Calculated properties

With r2SCAN+rVV10, we obtain for Cs₄Fe₄O₉ (space group P-3) a mass density of 4.29 g/cm3 and a cohesive energy of 4.55 eV/atom.
With PBE0, we obtain for BeHfO3 (space group R-3c) a theoretical VBM–CBM gap of 7.17 eV.
Calculations on Ag2InAlSe4 (space group P2221) with r2SCAN+rVV10 yield a mass density of 5.40 g/cm3, a decomposition energy (negative if stable) of 3 meV atom⁻¹ and a cohesive energy of 3.54 eV/atom.
Calculations on FeVO₄ (space group I4/mmm) with r2SCAN+U yield a highest magnetic moment on any atom of 3.84 μ_B, a saturation magnetic polarisation Js of 0.00 T and an energetic preference for ferromagnetism over the lowest-lying alternative ordering of -218 meV per magnetic atom. In experiments on FeVO4 (P-1), the ordered moment is 4.51 μB (for Fe, the largest of three sites, along the ellipse's major axis, at 2 K, by neutron diffraction).
Calculations on PbNbSe3 (space group Pma2) with r²SCAN yield a highest magnetic moment on any atom of 0.49 μ_B, a saturation magnetic polarisation Js of 0.00 T, an absolute spin polarisation at the Fermi level of 0.0 % and an energetic preference for ferromagnetism over the lowest-lying alternative ordering of -3 meV per magnetic atom.
Calculations on Cs₂CuAgH₄ (space group C2) with r²SCAN yield a cell volume per atom of 21.1 Å3/atom.
With r²SCAN, we obtain for MnFeB (space group Fmmm) (no spin) a formation enthalpy of 0.01 eV/atom.
With HSE06, we obtain for LiTlHgTe2 (space group I-4m2) a theoretical Eg^dir of 1.65 eV.